DFT results

ilmenite-type TiNiO3 by revPBE (remark: in its own antiferromagnetic order) => net magnetization 0.00 Bohr magnetons per atom [experimental value: saturation moment per atom = 0.446 μB (in a saturating field, 1.5 K, pulsed-field magnetisation)]